Computed values

formula  symmetry  system  functional  volume [Å³ per atom]  experiment
ZrYTe  P4/nmm, No. 129  -  mBEEF  25  -
BaCaNiSbO6  F-43m  -  TPSS  12  -
CuPdScY  F-43m, No. 216  -  r2SCAN  19  -
Ti2Se  P63/mmc, No. 194  -  SevenNet-l3i5 (machine-learned potential)  18  Ti2Se (Pnnm): volume 16.46 Å³/atom (diffraction)
BaAuNaTeSe  P2, No. 3  -  r2SCAN  33  -
Sc3InN4  I4/mmm  at 1.5 GPa  r2SCAN  12  -
double perovskite NbScBa2O6  -  -  PBEsol  14  -
Zr4B2SnGe  P-6m2, No. 187  -  r2SCAN  19  -
LiYTe2  P-3m1  -  SG4  27  -
Mg3BN3  P4/mmm, No. 123  -  PBEsol  11  Mg3BN3 (P63/mmc): volume 12.46 Å³/atom (diffraction)
C15 V2Ta  Fd-3m, No. 227  +0.8% equibiaxial strain in (111)  HISS  15  unstrained V2Ta (Fd-3m): volume 15.29 Å³/atom (diffraction)
Ga3InP2Sb2  P-4m2, No. 115  -  AM05  26  -
ScTaO4  C2/c  -3.6% biaxial strain in the (001) plane  HSE06  11  -
Ru2CdAl3  Cmmm  -  LDA  14  -
V3NbC4  Pm-3m, No. 221  -  LDA  9  -
MgK2I4  I4/mmm, No. 139  -  LAK  42  -
Ni3Sn2Pb  R32  -  PBEsol  17  -
Ag2Pt4Mg2B  I4/mmm, No. 139  -  PET-OMAD-S (machine-learned potential)  15  -
SnCdRhRu  F-43m, No. 216  -  rev-vdW-DF2  16  -
Al3TlInSb5  Imm2, No. 44  -  PBEsol  32  -
AlS  P63/mmc, No. 194  at p = 1.5 GPa  LDA  20  -
V2MoRh  P4/mmm  -  r²SCAN+SOC  14  -
ZrNaO3  C2/m, No. 12  -  r²SCAN+D3(BJ)  13  -
AuPS2  Pm, No. 6  -  optB88-vdW  23  -